Computed values

Q: What does HSE06 give for Ga4As3Bi [P-4m2]?
A: The theoretical band gap is 0.00 eV.

Q: What does PBE give for rock-salt CsCl?
A: The theoretical band gap is 4.83 eV.
Measurements on CsCl (CsCl type, Pm-3m) find a band gap of 8.3 eV (mostly low-temperature values).

Task: estimate the LDA result for FeNi2Ge [P4/mmm] (+1% (001) biaxial strain) (remark: not the ground state).
Answer: theoretical band gap 0.00 eV

Task: estimate the PBEsol result for HfZr3TiN5 [Cm].
Answer: theoretical band gap 0.00 eV

Task: estimate the AM05 result for Ba3SrTa2O9 [P-3m1] (-1% (11-20) biaxial strain).
Answer: theoretical band gap 3.36 eV

Task: estimate the PBE result for ScMnO3 [R-3c].
Answer: theoretical band gap 0.00 eV

Q: What does TPSS give for TiNbSi2 [Pmm2]?
A: The theoretical band gap is 0.00 eV.

Task: estimate the HSE03 result for alpha-quartz SiO2 (-0.75% (11-20) biaxial strain).
Answer: theoretical band gap 7.48 eV
In the lab, unstrained SiO2 (quartz, P3121) shows a band gap of 9.0 eV (approximate).

Q: What does MS2 give for GeSi5N8 [Pm] (-1% (010) biaxial strain)?
A: The theoretical band gap is 4.50 eV.

Q: What does LDA give for a two-dimensional (2D) nanosheet of GeSe (+1.5% in-plane biaxial strain)?
A: The theoretical band gap is 0.51 eV.

Q: What does LDA give for LiInS2 [P3m1]?
A: The theoretical band gap is 0.61 eV.
In the lab, LiInS2 (orthorhombic wurtzite-type (beta-NaFeO2 type), Pna21) shows a band gap of 3.57 eV (single crystal, 300 K, optical absorption edge).

Task: estimate the PBE result for Ti4Nb2C3N3 [Pm] (+0.8% (001) biaxial strain).
Answer: theoretical band gap 0.00 eV

Task: estimate the HSE06@PBE result for Y3Ga2Al3N8 [P3m1].
Answer: theoretical band gap 2.55 eV

Q: What does SCAN give for RhMg [Pm-3m] (cell parameters taken from RhAl)?
A: The theoretical band gap is 0.00 eV.

Q: What does r2SCAN+rVV10 give for K2TaNbO6 [P4/mmm]?
A: The theoretical band gap is 1.97 eV.
As measured, KTa0.5Nb0.5O3 (alloy) has a band gap of 3.6 eV.

Task: estimate the GW (G0W0@PBE) result for zinc-blende SiGe (uniaxial [111] strain of +2%, laterally clamped).
Answer: theoretical band gap 0.97 eV
In the lab, Si0.5Ge0.5 (alloy, amorphous) shows an optical gap of 1.45 eV (film, hydrogenated a-Si,Ge:H, about 50 at.% Ge, glow discharge, Tauc plot).

Task: estimate the HSE06@PBE result for ZnTe (+1% (001) biaxial strain).
Answer: theoretical band gap 1.80 eV
Experimentally, unstrained ZnTe (F-43m) has a band gap of 2.26 eV (bulk).

Q: What does PBE+U give for Zn4SeS3 [P-43m]?
A: The theoretical band gap is 1.81 eV.

Task: estimate the GW (G0W0@PBE) result for CuAu-type InGaP2.
Answer: theoretical band gap 1.61 eV
In the lab, InGaP2 (phase not stated) shows a band gap of 1.83 eV (p-type layer in tandem cell).

Task: estimate the PW91 result for VTaGe2 [Pmm2].
Answer: theoretical band gap 0.00 eV

Q: What does PBE give for TaW2Mo2C5 [P3m1] (at 3 GPa)?
A: The theoretical band gap is 0.00 eV.

Q: What does r²SCAN give for TaNb5N6 [P-62m] (+1.6% (0001) biaxial strain)?
A: The theoretical band gap is 0.00 eV.

Task: estimate the r²SCAN result for MgLaYO4 [I4mm] (at a pressure of 4 GPa).
Answer: theoretical band gap 3.22 eV

Q: What does PBE0 give for tetragonal SrTiO3 [I4/mcm]?
A: The theoretical band gap is 4.17 eV.
As measured, SrTiO3 (I4/mcm) has a band gap of 3.22 eV (perovskite, single crystal, 8 K, photoluminescence).

Q: What does HSE06@PBE give for SnSiO4 [I41md] (on the lattice of SnGeO4)?
A: The theoretical band gap is 2.93 eV.

Task: estimate the GW (G0W0@PBE) result for GaAl3O6 [R-3].
Answer: theoretical band gap 7.30 eV
Experiment gives GaAl3O6 (alloy, R-3c) a band gap of 7.88 eV (film, XPS energy-loss onset).

Q: What does PW91 give for h-BN [P63/mmc] (under uniaxial strain of +0.8% in the [11-20] direction)?
A: The theoretical band gap is 3.49 eV.
Experimentally, unstrained BN (hexagonal, P63/mmc) has a band gap of 6.4 eV (approximate).

Task: estimate the PBE result for BaPbTi2O6 [Pm] (-1% (001) biaxial strain).
Answer: theoretical band gap 1.82 eV

Q: What does PBEsol give for WMoO6 [Imma] (at a pressure of 4 GPa) (remark: doubtful: the gap is so narrow that the bands may be crossed or inverted)?
A: The theoretical band gap is 0.13 eV.

Task: estimate the HSE06@PBE result for gamma-Ge3N4 [Fd-3m].
Answer: theoretical band gap 3.34 eV

Task: estimate the HSE06 result for anatase TiO2 [I41/amd] (-3% (110) biaxial strain).
Answer: theoretical band gap 3.43 eV
When unstrained TiO2 (anatase, I41/amd) is measured, the band gap is 3.18 eV.

Task: estimate the HSE06@PBE result for K4Li2AsP [Amm2] (+3% (001) biaxial strain).
Answer: theoretical band gap 1.26 eV